Simulation summary

## CuAuGe (P4/nmm)
r²SCAN results
remark: metallic, and in good metals electrons carry most of the heat
bulk over shear modulus: 6.48
longitudinal sound speed: 3.43 km/s
transverse sound speed: 1.23 km/s
mean sound speed: 1.39 km/s
Debye temperature: 165 K
minimum lattice thermal conductivity: 0.52 W/(m K)

## MnFr4Sb2Cl12 (R-3m, rhombohedral), 121Sb Mössbauer effect
r²SCAN+rVV10 results
isomer shift against InSb (Sb): -9.23 mm/s
quadrupole coupling (Sb): 3.83 mm/s
field gradient Vzz (Sb): -8.74 ×10²¹ V/m²
field gradient's asymmetry (Sb): 0.02

## YSm2Na3S6 (C2/m, monoclinic)
r²SCAN results
hole mass (at 9° from the normal to the ab plane): 1.3 m_e
hole mass (across that direction): 1.3 m_e

## Mg2BiO4 (Fd-3m, cubic)
r²SCAN results
states at the Fermi level per eV per atom of its element (Bi 6s): 0.077
states at the Fermi level per eV per atom of its element (Bi 6p): 0.003
states at the Fermi level per eV per atom of its element (O 2p): 0.056

## HfPu2Tl3Se6 (C2/m, monoclinic)
r²SCAN+rVV10 results
plasma frequency: 0.69 eV
rms Fermi velocity: 0.91 ×10⁵ m/s
resistivity times mean free path: 107 ×10⁻¹⁶ Ω m²
lowest plasma frequency: 0.27 eV
highest plasma frequency: 1.03 eV
resistivity times mean free path along best axis: 52.1 ×10⁻¹⁶ Ω m²

## RuFeVSi (F-43m, cubic)
r²SCAN results
interband ε2 (0.5 eV): 43
interband ε2 (0.75 eV): 28
interband ε2 (1 eV): 34
interband ε2 (1.25 eV): 28
interband ε2 (1.5 eV): 28
interband ε2 (2 eV): 27

## Ga2GeS (I-42d, tetragonal)
r²SCAN shifted to the HSE06 gap results
refractive index at long wavelengths: 3.21
electronic permittivity: 10.3
refractive index at 589 nm: 3.91
birefringence at long wavelengths: 0.116
birefringence at 589 nm: 0.394
onset of direct absorption at 1 per μm: 1.69 eV

## YK3I6 (R-3, rhombohedral)
r²SCAN+rVV10 results
energy above hull: 32 meV/atom
cohesive energy: 3.23 eV/atom
density: 3.49 g/cm³
formation energy with spin-orbit coupling: -1.626 eV/atom

## In2H2Te2SO11 (C2/c, monoclinic)
r²SCAN+rVV10 results
volume: 13 Å³/atom
measured: volume 13.00 Å³/atom (293 K, diffraction)

## Ti3FeNi2 (P4/mmm)
r²SCAN results
field gradient Vzz (Fe): 0.32 ×10²¹ V/m²
field gradient's asymmetry (Fe): 0.00
field gradient Vzz (Ni): -1.12 ×10²¹ V/m²
field gradient's asymmetry (Ni): 0.00
quadrupole coupling size (Ni): 4.41 MHz
highest NQR line (Ni): 2.20 MHz

## Ir6RuMn2 (P-1, triclinic)
r²SCAN results
sizes of spin moments (with spin-orbit coupling, Mn): 3.41 μB

## Bi2Sr6O11 (P1, triclinic)
HSE results
calculated least direct gap: 3.22 eV
calculated band gap with spin-orbit coupling: 3.11 eV
calculated least direct gap with spin-orbit coupling: 3.25 eV

## Ni5Cr (P-62m, hexagonal)
r²SCAN results
reflectance (450 nm): 59 %
reflectance (550 nm): 63 %
reflectance (633 nm): 69 %
reflectance (650 nm): 68 %

## Na2HfO6H6 (R-3, rhombohedral)
r²SCAN+rVV10 results
shear modulus: 25.0 GPa
Young's modulus: 61.4 GPa
Poisson ratio: 0.23
density: 3.84 g/cm³
hydrostatic bulk modulus: 37.0 GPa
universal anisotropy index: 0.34

## NiV3Zr2 (R-3m, rhombohedral)
r²SCAN results
resistivity times mean free path along worst axis: 20.5 ×10⁻¹⁶ Ω m²

## Bi2La6TeSe3 (C2/m, monoclinic)
r²SCAN+rVV10 results
resistivity times mean free path along worst axis: 31.9 ×10⁻¹⁶ Ω m²

## Ba4Se3S (Pmmm, orthorhombic)
r²SCAN+rVV10 results
nearest neighbours (Ba–S): 3.23 Å
nearest neighbours (Ba–Se): 3.27 Å

## K2FeH3P2O8F2 (P2_1, monoclinic)
r²SCAN+U results
energy above hull: 0.0 meV/atom
density: 2.81 g/cm³

## CoFe3La2 (R-3m, rhombohedral)
r²SCAN results
states at the Fermi level: 0.86 per eV per atom

## C26H28CoN4O12 (P-1)
r²SCAN+rVV10 results
mean Bader charge (N): -1.33 e
mean Bader charge (H): 0.21 e
mean Bader charge (Co): 1.42 e
mean Bader charge (C): 0.50 e
mean Bader charge (O): -1.24 e

## PtCa5 (Pnma, orthorhombic)
r²SCAN results
states at Fermi level with spin-orbit coupling: 0.78 per eV per atom
cohesive energy with spin-orbit coupling: 3.01 eV/atom

## Mg4Rh5Sn (P4/mmm)
r²SCAN results
field gradient Vzz (Sn): -5.12 ×10²¹ V/m²
field gradient's asymmetry (Sn): 0.00

## Mo2VGe (P4_2/mmc, tetragonal)
r²SCAN results
energy of formation: -0.3 eV/atom

## Fe2Ba2NaN3 (C2/c, monoclinic)
r²SCAN results
distance to the next valence band of its spin: 0.74 eV